lithium chromium manganese oxide Li3Cr2MnO6 (space group P-1)
functional: PBE+U
lattice parameter a: 2.980 Å
lattice parameter b: 6.000 Å
unit cell dimension c: 6.605 Å

magnesium tin zinc oxide MgSn3Zn2O6 (space group Pm), -1.5% (001) biaxial strain
functional: PBE+D3(BJ)
lattice parameter a: 4.898 Å
lattice parameter b: 3.284 Å
unit cell dimension c: 11.48 Å
ρ: 5.468 g/cm3
average nearest-neighbor distance ⟨dNN⟩: 2.027 Å
minimum first-shell coordination distance d_min of O: 1.929 Å

WTiCN (space group R3m)
functional: GGA-PBEsol
lattice parameter a: 3.028 Å
unit cell dimension c: 14.96 Å
ρ: 10.81 g/cm3
average nearest-neighbor distance ⟨dNN⟩: 2.116 Å

AgAsSe2 (space group R-3m), at p = 0.5 GPa
functional: r²SCAN
lattice parameter a: 3.885 Å
unit cell dimension c: 19.54 Å
ρ: 6.646 g/cm3
average nearest-neighbor distance ⟨dNN⟩: 2.748 Å
minimum first-shell coordination distance d_min of As: 2.723 Å
longest As–X distance (X = first-shell neighbor): 2.723 Å
measured: AgAsSe2 (R-3m) at ambient pressure: a = 3.915, c = 20.376 Å (diffraction)

γ-indium(II) selenide (space group R3m)
functional: PBE+D3(BJ)
lattice parameter a: 4.038 Å
unit cell dimension c: 24.92 Å
ρ: 5.487 g/cm3
average nearest-neighbor distance ⟨dNN⟩: 2.662 Å
minimum first-shell coordination distance d_min of In: 2.662 Å
longest In–X distance (X = first-shell neighbor): 2.793 Å
measured: a = 4.002, c = 24.961 Å (gamma polytype, rhombohedral, X-ray diffraction), density 5.59 g/cm³ (rhombohedral)

eta-AuSn4 (space group Ccce)
functional: GGA-PBEsol
lattice parameter a: 6.490 Å
lattice parameter b: 11.77 Å
unit cell dimension c: 6.523 Å
ρ: 8.959 g/cm3
average nearest-neighbor distance ⟨dNN⟩: 2.861 Å
measured: a = 6.516 Å (298 K, Bond X-ray diffractometry, on the paper's own axes); AuSn4 (Aea2): density 8.931 g/cm³ (297.8 K, specific gravity of alloy at this composition)

CaCl2-type CaBr2 (space group Pnnm)
functional: PBE+D3(BJ)
lattice parameter a: 6.481 Å
lattice parameter b: 6.890 Å
unit cell dimension c: 4.302 Å
ρ: 3.455 g/cm3
average nearest-neighbor distance ⟨dNN⟩: 2.883 Å
shortest Ca nearest-neighbor distance: 2.883 Å
measured: a = 6.584, b = 6.871, c = 4.342 Å (diffraction, on the paper's own axes), density 3.35 g/cm³ (298 K)

intermetallic PtAuRuAl (space group Pmmm), at p = 9 GPa
functional: GGA-PBEsol
lattice parameter a: 3.644 Å
lattice parameter b: 3.899 Å
unit cell dimension c: 3.981 Å
ρ: 15.27 g/cm3
average nearest-neighbor distance ⟨dNN⟩: 2.669 Å

HgCdAsBr (space group R3m)
functional: GGA-PBEsol
lattice parameter a: 4.462 Å
unit cell dimension c: 21.46 Å
ρ: 6.299 g/cm3
average nearest-neighbor distance ⟨dNN⟩: 2.634 Å
minimum first-shell coordination distance d_min of Cd: 2.590 Å
longest Cd–X distance (X = first-shell neighbor): 2.590 Å

Zr2Ba3S4Te3 (space group I4mm), at p = 4 GPa
functional: GGA-PBE
lattice parameter a: 5.001 Å
unit cell dimension c: 28.42 Å
ρ: 5.165 g/cm3
average nearest-neighbor distance ⟨dNN⟩: 2.731 Å
minimum first-shell coordination distance d_min of Zr: 2.326 Å
longest Zr–X distance (X = first-shell neighbor): 2.685 Å

SnSi4Ge5 (space group I-4m2), +1% strain applied along the [110] axis
functional: GGA-PBEsol
lattice parameter a: 4.009 Å
unit cell dimension c: 28.18 Å
ρ: 4.359 g/cm3
average nearest-neighbor distance ⟨dNN⟩: 2.433 Å
minimum first-shell coordination distance d_min of Sn: 2.585 Å
longest Sn–X distance (X = first-shell neighbor): 2.585 Å

GeSi3O8 (space group C2/m)
functional: GGA-PBE
lattice parameter a: 8.575 Å
lattice parameter b: 5.499 Å
unit cell dimension c: 4.299 Å
ρ: 4.667 g/cm3
average nearest-neighbor distance ⟨dNN⟩: 1.788 Å
conventional unit-cell parameter β: 90.50 degrees